crystal; symmetry; system; functional; remark; result; measured
ULu6O12; R-3; at 300 K; DFT-r2SCAN; -; "κ_lat (a axis) 4.7 W/m-K; lattice contribution to the b-axis thermal conductivity 4.7 W/m-K; κ_ph ∥ c 6.4 W/m-K"; -
MnSe2O8; C2/m; -; r2SCAN+rVV10 and HSE06; -; "wavenumber of the most intense infrared band 504 1/cm; integrated intensity of the strongest infrared absorption band 1956 km/mol; total infrared absorption intensity 6580 km/mol; highest infrared-active longitudinal optical mode frequency 1036 1/cm"; -
Ba3SiO; Pnma; at 300 K; r2SCAN+rVV10; -; "phonon thermal conductivity (κ_ph) 1.5 W/m-K; isotopically pure lattice thermal conductivity 1.5 W/m-K; phonon thermal conductivity for a grain size of 100 nm 1.2 W/m-K; lattice thermal diffusivity (D_lat) 1.2 mm²/s; constant-volume volumetric heat capacity ρc_v 1.31 MJ/(m³ K); heat-capacity-weighted anharmonic linewidth (% of frequency) 4.8"; thermal conductivity 1 W/(m K) (polycrystal, 87% dense, 300 K, less the electrons' part, laser flash)
PdNb2S5; C2/m; electrons as charge carriers; HSE06+SOC; -; "900 K Seebeck coefficient when doped to 1e+18 carriers per cubic centimeter -3 uV/K; 900 K Seebeck coefficient when doped to 1e+19 carriers per cubic centimeter -3 uV/K; 900 K Seebeck coefficient when doped to 1e+20 carriers per cubic centimeter -8 uV/K; 900 K Seebeck coefficient when doped to 1e+21 carriers per cubic centimeter -42 uV/K"; -
Ag2Y2SeS3; Cm; -; DFT-r2SCAN; -; calculated VBM–CBM gap 1.48 eV; -
Cs2TeO3; P321; -; r2SCAN+rVV10 and r2SCAN; -; "maximum effective transverse piezoelectric stress constant of a clamped thin film 0.47 C/m2; (e_31,f²/ε)_max 2.9 GPa"; -
Ba3CaPdO6; R-3c; at 600 K; DFT-r2SCAN; -; "median mean free path of heat carriers 18 nm; median speed of heat-carrying phonons 2.7 km s⁻¹; κ-weighted median phonon relaxation time 5.5 ps"; -
CrBON; Pmc21; -; DFT-r2SCAN; -; "vibrational free energy F_vib at T = 50 K 101 meV/atom; vibrational free energy F_vib at T = 100 K 101 meV/atom; vibrational free energy F_vib at T = 200 K 97 meV/atom; vibrational free energy F_vib at T = 298 K 88 meV/atom; vibrational free energy F_vib at T = 600 K 32 meV/atom; vibrational free energy F_vib at T = 1000 K -92 meV/atom"; -
SnSr2S3F2; Pnma; at 300 K; DFT-r2SCAN; -; "wavenumber below which vibrational modes carry 50% of the heat current 45 1/cm; wavenumber below which vibrational modes carry 90% of the heat current 141 1/cm"; -
μ-Co7Nb6; R-3m; at 300 K; DFT-r2SCAN; "metallic, and in good metals electrons carry most of the heat; the lattice part leaves out scattering by electrons, so may be too high"; "phonon thermal conductivity (κ_ph) 11 W/m-K; isotopically pure lattice thermal conductivity 11 W/m-K; phonon thermal conductivity for a grain size of 100 nm 7.2 W/m-K; lattice thermal diffusivity (D_lat) 3.9 mm²/s; constant-volume volumetric heat capacity ρc_v 2.80 MJ/(m³ K); heat-capacity-weighted anharmonic linewidth (% of frequency) 0.50"; -
In3Cu3O8; P21/c; -; DFT-r2SCAN; -; magnetization M 0.00 μB per atom; -
aragonite-type EuCO3; -; -; DFT-r2SCAN; -; "1D u_rms(Eu) at 298 K 0.090 Å; 1D u_rms(C) at 298 K 0.088 Å; 1D u_rms(O) at 298 K 0.108 Å"; -